Computed values

| compound | symmetry | functional | result | experiment |
|---|---|---|---|---|
| orthorhombic TiMoGa2Ge2 | #22 | r2SCAN | magnetization M 0.00 Bohr magnetons per atom | - |
| rhombohedral Hf2OsC | #166 | r2SCAN | calculated density 15.32 g/cm3; cohesive energy 7.66 eV/atom; total DOS at the Fermi energy 0.59 per eV per atom | - |
| monoclinic K2Y4(CN2)7 | #12 | r2SCAN | calculated density 3.21 g/cm3; ΔE vs. competing phases 46 meV atom⁻¹; cohesive energy 5.99 eV/atom | - |
| wurtzite ZnTe | P63mc | G0W0 from r2SCAN (with r2SCAN's spin-orbit coupling added) | calculated G0W0+SOC direct band gap 2.28 eV; calculated offset of the smallest direct gap above the band gap in G0W0 with SOC 0.00 eV | - |
| tetragonal Sr4Cu(AsO4)3 | #122 | HSE06 | calculated energy band gap 3.30 eV | - |
| orthorhombic PdSiS | #29 | HSE06 with spin-orbit coupling | difference between the direct and fundamental band gaps (HSE06+SOC) 0.42 eV; E_g(HSE06) − E_g(HSE06+SOC) 0.02 eV | - |
| triclinic Ni2Si4O11 | #1 | r2SCAN+U | calculated density 3.01 g/cm3; ΔE vs. competing phases 128 meV atom⁻¹ | - |
| Cd3ZnO4 | R-3m | r2SCAN+rVV10 | calculated energy band gap 0.28 eV | Cd3ZnO4 (alloy, Fm-3m): optical gap 2.8 eV |